First-principles data

Task: estimate the r²SCAN result for LiNb$_{3}$O$_{8}$ (lithium triniobate) (C2/c, #15).
Answer: volume per atom 11 Å³/atom
Experiment gives LiNb3O8 (P21/c) a volume of 11.39 Å³/atom (diffraction).

Q: What does r²SCAN give for BaGe$_{7}$P$_{12}$ (R$\bar{3}$, #148)?
A: The volume per atom is 22 Å³/atom.

Task: estimate the r²SCAN+rVV10 result for MgMnTe$_{2}$ (P$\bar{4}$m2, #115).
Answer: volume per atom 32 Å³/atom

Task: estimate the r²SCAN result for Al$_{5}$Mo (P6$_{3}$22, #182).
Answer: volume per atom 15 Å³/atom
Measurements on it find a volume of 15.43 Å³/atom (diffraction).

Task: estimate the r²SCAN+rVV10 result for Cu(IO$_{3}$)(OH) (basic copper iodate) (Pnma, #62).
Answer: volume per atom 12 Å³/atom
Experimentally, it has a volume of 12.35 Å³/atom (diffraction).

Q: What does r²SCAN give for AgO$_{6}$PtSr$_{3}$ (R$\bar{3}$c, #167)?
A: The volume per atom is 14 Å³/atom.

Task: estimate the r²SCAN result for YPd$_{2}$B$_{2}$C (yttrium palladium borocarbide) (I4/mmm, #139).
Answer: volume per atom 13 Å³/atom

Q: What does r²SCAN give for Al$_{2}$Mg$_{3}$O$_{12}$Si$_{3}$ (Ia$\bar{3}$d, #230)?
A: The volume per atom is 9 Å³/atom.
In the lab, Al2Mg3O12Si3 (Ia-3d) shows a volume of 9.40 Å³/atom (diffraction).

Q: What does r²SCAN+U give for Br$_{6}$Na$_{2}$U (P$\bar{3}$m1, #164)?
A: The volume per atom is 33 Å³/atom.
In the lab, it shows a volume of 33.07 Å³/atom (diffraction).

Task: estimate the r²SCAN+rVV10 result for AlCu$_{2}$GaTe$_{4}$ (I$\bar{4}$2m, #121).
Answer: volume per atom 27 Å³/atom

Q: What does r²SCAN give for Cu$_{2}$HgS$_{2}$Se$_{2}$Si (Fmm2, #42)?
A: The volume per atom is 21 Å³/atom.

Task: estimate the r²SCAN result for MgO$_{4}$SnZn (Imma, #74).
Answer: volume per atom 11 Å³/atom

Q: What does r²SCAN give for CNb$_{2}$S MAX phase?
A: The volume per atom is 14 Å³/atom.

Task: estimate the r²SCAN result for Zr3Cu (P4/mmm).
Answer: volume per atom 20 Å³/atom

Q: What does r²SCAN give for As$_{2}$EuZn$_{2}$ (P$\bar{3}$m1, #164)?
A: The volume per atom is 22 Å³/atom.

Task: estimate the r²SCAN result for O$_{6}$RhSr$_{3}$Yb (R$\bar{3}$c, #167).
Answer: volume per atom 14 Å³/atom